Computed values

Pb3SnRu2O9 (P4/mmm), +4.5% biaxial strain in the (001) plane; GGA-PBEsol; lattice constant a 4.162 Å; unit-cell edge length c 11.44 Å; ρ 9.106 g cm⁻³; ⟨dNN⟩ 2.131 Å; shortest O–neighbor distance in the first coordination shell 1.804 Å; largest O–ligand distance in the first coordination shell 2.082 Å
rock salt VN (Fm-3m); GGA-PBEsol; lattice constant a 4.076 Å; ρ 6.370 g cm⁻³; ⟨dNN⟩ 2.038 Å; shortest distance between vanadium and a neighbouring atom 2.038 Å; vs measured: a = 4.137 Å (fcc), density 6.11 g/cm³ (cubic)
In3GaSe3S (P3m1), -1.6% biaxial strain in the (0001) plane; PBE+D3(BJ); lattice constant a 3.863 Å; unit-cell edge length c 16.48 Å; ρ 5.326 g cm⁻³; ⟨dNN⟩ 2.571 Å; shortest S–neighbor distance in the first coordination shell 2.531 Å; largest S–ligand distance in the first coordination shell 2.531 Å
Y3AlO6 (R3); GGA-PBEsol; lattice constant a 5.520 Å; unit-cell edge length c 14.17 Å; ρ 5.191 g cm⁻³; ⟨dNN⟩ 2.031 Å
Sm2NiAl6Ge4 (R-3m); GGA-PBE; lattice constant a 4.177 Å; unit-cell edge length c 51.73 Å
Mg4ZnO5 (C2/m); GGA-PBE; lattice constant a 10.00 Å; b lattice parameter 3.018 Å; unit-cell edge length c 7.387 Å; ρ 4.152 g cm⁻³; ⟨dNN⟩ 2.123 Å; lattice angle β of the conventional cell 119.5 deg
Mo2S3Se (P21/m), +2.4% biaxial strain in the (001) plane; r2SCAN+D3(BJ); lattice constant a 5.674 Å; b lattice parameter 3.278 Å; unit-cell edge length c 12.43 Å; ρ 5.271 g cm⁻³; ⟨dNN⟩ 2.437 Å; shortest Se–neighbor distance in the first coordination shell 2.536 Å
InOF (Fddd); GGA-PBEsol; lattice constant a 7.057 Å; b lattice parameter 8.408 Å; unit-cell edge length c 10.23 Å; ρ 6.557 g cm⁻³; ⟨dNN⟩ 2.143 Å; shortest F–neighbor distance in the first coordination shell 2.137 Å; vs measured: a = 7.039, b = 8.356, c = 10.186 Å (diffraction, on the paper's own axes), density 6.6 g/cm³
NbMoTe4 (P-6m2); rev-vdW-DF2; lattice constant a 3.604 Å; unit-cell edge length c 13.80 Å; ρ 7.481 g cm⁻³; ⟨dNN⟩ 2.768 Å; shortest Nb–neighbor distance in the first coordination shell 2.792 Å; largest Nb–ligand distance in the first coordination shell 2.792 Å
Al4Se3Te3 (P2/m), -1.5% biaxial strain in the (001) plane; PBE+D3(BJ); lattice constant a 6.511 Å; b lattice parameter 3.764 Å; unit-cell edge length c 9.747 Å; ρ 5.153 g cm⁻³; ⟨dNN⟩ 2.573 Å; shortest Te–neighbor distance in the first coordination shell 2.638 Å
GeSn2N4 (I-42d); GGA-PBE; lattice constant a 7.387 Å; unit-cell edge length c 7.109 Å; ρ 6.268 g cm⁻³; ⟨dNN⟩ 1.931 Å; shortest Sn–neighbor distance in the first coordination shell 2.074 Å; largest Sn–ligand distance in the first coordination shell 2.082 Å
PtPdNi2Si4 (Pm), +1% biaxial strain in the (010) plane; LDA; lattice constant a 5.337 Å; b lattice parameter 3.379 Å; unit-cell edge length c 5.837 Å; ρ 8.380 g cm⁻³; ⟨dNN⟩ 2.314 Å; shortest Pd–neighbor distance in the first coordination shell 2.416 Å
Ga2AlN3 (P63mc); GGA-PBEsol; lattice constant a 3.158 Å; unit-cell edge length c 15.38 Å; ρ 5.213 g cm⁻³; ⟨dNN⟩ 1.919 Å
BaCaTi2O6 (Imm2), +1% biaxial strain in the (100) plane; GGA-PBEsol; lattice constant a 5.534 Å; b lattice parameter 7.880 Å; unit-cell edge length c 5.705 Å; ρ 4.927 g cm⁻³; ⟨dNN⟩ 2.018 Å; shortest O–neighbor distance in the first coordination shell 1.853 Å
SnSi7 (P3m1), +1% biaxial strain in the (0001) plane; GGA-PBEsol; lattice constant a 3.955 Å; unit-cell edge length c 12.96 Å; ρ 2.984 g cm⁻³; ⟨dNN⟩ 2.389 Å; shortest Sn–neighbor distance in the first coordination shell 2.512 Å; largest Sn–ligand distance in the first coordination shell 2.591 Å
Dy2Fe3B6 (Cmmm); GGA-PBE; lattice constant a 7.550 Å; b lattice parameter 8.861 Å; unit-cell edge length c 3.504 Å
GeSi9C2 (Cm), +1.5% biaxial strain in the (010) plane; r²SCAN; lattice constant a 18.97 Å; b lattice parameter 3.562 Å; unit-cell edge length c 6.380 Å; ρ 2.853 g cm⁻³; ⟨dNN⟩ 2.096 Å; shortest C–neighbor distance in the first coordination shell 1.942 Å
Sc4InN5 (Immm), -1.2% uniaxial strain along [001]; r²SCAN; lattice constant a 3.223 Å; b lattice parameter 4.560 Å; unit-cell edge length c 15.84 Å; ρ 5.204 g cm⁻³; ⟨dNN⟩ 2.235 Å; shortest N–neighbor distance in the first coordination shell 2.210 Å
SnGeBi4Te8 (C2/m); GGA-PBE; lattice constant a 27.30 Å; b lattice parameter 4.404 Å; unit-cell edge length c 7.660 Å; ρ 7.418 g cm⁻³; ⟨dNN⟩ 3.066 Å; lattice angle β of the conventional cell 95.54 deg
CoGe2 (Cmce), -0.5% uniaxial strain along [010]; GGA-PBEsol; lattice constant a 10.78 Å; b lattice parameter 5.569 Å; unit-cell edge length c 5.608 Å; ρ 8.056 g cm⁻³; ⟨dNN⟩ 2.441 Å; shortest Co–neighbor distance in the first coordination shell 2.437 Å; vs measured: unstrained CoGe2 (face-centered orthorhombic): density 7.5 g/cm³
Ge3SiC (R3m), -1% uniaxial strain along [0001]; GGA-PBEsol; lattice constant a 3.680 Å; unit-cell edge length c 45.16 Å; ρ 4.852 g cm⁻³; ⟨dNN⟩ 2.158 Å; shortest Ge–neighbor distance in the first coordination shell 1.975 Å; largest Ge–ligand distance in the first coordination shell 2.429 Å
NaLaZr2O6 (P4/mmm); GGA-PBE; lattice constant a 4.108 Å; unit-cell edge length c 8.368 Å; ρ 5.179 g cm⁻³; ⟨dNN⟩ 2.226 Å; shortest La–neighbor distance in the first coordination shell 2.741 Å; largest La–ligand distance in the first coordination shell 2.904 Å
CrMnO4 (Cmmm), +0.8% uniaxial strain along [001]; GGA-PBE; lattice constant a 6.269 Å; b lattice parameter 6.275 Å; unit-cell edge length c 2.913 Å; ρ 4.953 g cm⁻³; ⟨dNN⟩ 1.903 Å; shortest O–neighbor distance in the first coordination shell 1.902 Å
Hf2Zr3O10 (I4/mmm), +3.6% biaxial strain in the (001) plane; GGA-PBEsol; lattice constant a 3.698 Å; unit-cell edge length c 24.94 Å; ρ 7.700 g cm⁻³; ⟨dNN⟩ 2.227 Å; shortest Zr–neighbor distance in the first coordination shell 2.233 Å; largest Zr–ligand distance in the first coordination shell 2.235 Å
MgCdCr4Se8 (F-43m), no spin; GGA-PBEsol; lattice constant a 10.34 Å; ρ 5.861 g cm⁻³; ⟨dNN⟩ 2.421 Å
CdAl2HfO6 (P-3m1), -1.5% biaxial strain in the (0001) plane; GGA-PBE; lattice constant a 3.354 Å; unit-cell edge length c 11.63 Å; ρ 6.459 g cm⁻³; ⟨dNN⟩ 1.921 Å; shortest Hf–neighbor distance in the first coordination shell 2.110 Å; largest Hf–ligand distance in the first coordination shell 2.407 Å
SrNi2Ge2O8 (P-3c1); PBE+U; lattice constant a 5.425 Å; unit-cell edge length c 15.93 Å
SrRu2PbO6 (P4/mmm), at 2 GPa; r²SCAN; lattice constant a 3.934 Å; unit-cell edge length c 7.824 Å; ρ 8.130 g cm⁻³; ⟨dNN⟩ 2.122 Å; avg. NN distance at the Ru site (6 neighbors) 1.963 Å
TiSiO4 (P-4m2), at 5 GPa; GGA-PBEsol; lattice constant a 3.176 Å; ρ 4.290 g cm⁻³; ⟨dNN⟩ 1.777 Å; avg. NN distance at the Ti site (4 neighbors) 1.813 Å
Cu4InAu3Sn4 (P4mm), -0.8% biaxial strain in the (001) plane; GGA-PBE; lattice constant a 4.252 Å; unit-cell edge length c 12.84 Å; ρ 10.26 g cm⁻³; ⟨dNN⟩ 2.734 Å; shortest Au–neighbor distance in the first coordination shell 2.697 Å; largest Au–ligand distance in the first coordination shell 3.367 Å
NaO (P-62m); GGA-PBE; lattice constant a 6.279 Å; unit-cell edge length c 4.508 Å; ρ 2.524 g cm⁻³; ⟨dNN⟩ 1.964 Å; shortest Na–neighbor distance in the first coordination shell 2.337 Å; largest Na–ligand distance in the first coordination shell 2.486 Å; vs measured: a = 6.22, c = 4.47 Å, density 2.6 g/cm³ (hexagonal)
SnSTe (P21/m), +1% biaxial strain in the (010) plane; PBE+D3(BJ); lattice constant a 6.159 Å; b lattice parameter 3.840 Å; unit-cell edge length c 6.809 Å; ρ 5.746 g cm⁻³; ⟨dNN⟩ 2.724 Å; shortest Sn–neighbor distance in the first coordination shell 2.617 Å